Simulation summary

- MgCaCl4 (space group C2/m, #12), C2/m atomic arrangement with 67% mixed pairs: r²SCAN+rVV10 volume 24.8 Å³ per atom
- Hf2TiMoC4 (space group C2/m), -0.5% uniaxial strain along [010]: PET-OMAD-S (machine-learned potential) volume 11.0 Å³ per atom
- LaCa7 (space group P-6m2, #187), ε_biax = -1% in the (0001) plane: PBEsol volume 39.1 Å³ per atom
- Ni5Pt2Fe (space group P4/mmm, #123), ε_biax = -0.75% in the (001) plane: PBEsol volume 11.7 Å³ per atom
- AlB2-type HfB2 (space group P6/mmm), +0.8% biaxial strain in the (0001) plane: MACE-MPA-0 (machine-learned potential) volume 10.1 Å³ per atom [measured: unstrained HfB2 (P6/mmm): volume 9.90 Å³/atom (diffraction)]
- Sn3Si7 (space group R3m), -3% biaxial strain in the (0001) plane: GFN1-xTB (tight binding) volume 24.1 Å³ per atom
- SnSi2Ge3 (space group P3m1, #156): PET-OMAD-S (machine-learned potential) volume 23.5 Å³ per atom
- zinc-blende GaAs: PET-OMat-S (machine-learned potential) volume 23.8 Å³ per atom [measured: volume 22.59 Å³/atom (diffraction)]